Calculated properties

Crystal	Symmetry	Theory	Volume [Å³ per atom]	lab value
triclinic CaGe2O5	-	LDA	11.1	volume 11.35 Å³/atom (diffraction)
SrBeSbH	P3m1, trigonal	HSE06	19.0	-
BaGaGeH	P3m1, trigonal	r2SCAN	21.3	-
La2YAlO6	P2_1/c, monoclinic	r2SCAN	13.1	-
Pt4Ag	C2/m, monoclinic	TM	15.3	-
Pt2FeNi2Si2	C2/m	HSE06	12.8	-
MgTa2Se4	Pnnm, orthorhombic	r2SCAN	20.5	-
Au4In2Sb	R-3m, rhombohedral	PBEsol	21.3	-
Nb4VMo3Cr16	P-43m, cubic	r2SCAN	13.2	-
Mg12Zn2In3Ga	P-6, hexagonal	HSE06	21.3	-
SrTiB4	Cmmm, orthorhombic	r2SCAN	10.9	-
CaSrZnBi2	Cmc2_1, orthorhombic	PBEsol	31.3	-
In2FeCo9N3	P-3m1, trigonal	PBEsol	10.6	-
Be6SeS5	P31m, trigonal	rev-vdW-DF2	16.1	-
SrReSi	P4/nmm, tetragonal	HISS	23.8	-
cubic strontium nickel molybdate	-	r2SCAN+rVV10	12.0	Sr2NiMoO6 (I4/m): volume 12.16 Å³/atom (diffraction)
Ag2SiS3	P21/c	r2SCAN	21.4	-
SrAu5Ga	I-4m2	PBEsol	19.3	-
Sc4CoRh5Sn4	Pm, monoclinic	PET-OMat-S (machine-learned potential)	18.3	-
V4Rh	C2/m, monoclinic	PBEsol	13.0	-
CdHg2S3	Imm2, orthorhombic	r2SCAN	25.8	-
TaSb	P2_13, cubic	r2SCAN	19.9	-
Ag2FeCuAs2O8	P-4, tetragonal	PBEsol	13.7	-
GeS	Cmcm	r2SCAN+D3(BJ)	24.0	GeS (Pnma): volume 20.48 Å³/atom (diffraction)
Y7Ni2Se2	Imm2, orthorhombic	r2SCAN	24.7	-
ZnCd5O6	P31m, trigonal	r2SCAN+SOC	15.4	-
Ca3YZr2N6	C2/m, monoclinic	r2SCAN+D3(BJ)	13.7	-
Ga2V2O7	C2/m	r2SCAN+rVV10	11.5	-
TaNbNiSi2	Cm	r2SCAN+rVV10	13.9	-
Pt2NiZn	I4/mmm, tetragonal	r2SCAN	13.7	-
LaY2RhPd2Sn3	Amm2, orthorhombic	r2SCAN	22.3	-
Nb3MoCN2	Immm, orthorhombic	PET-MAD-S 1.6 (machine-learned potential)	11.8	-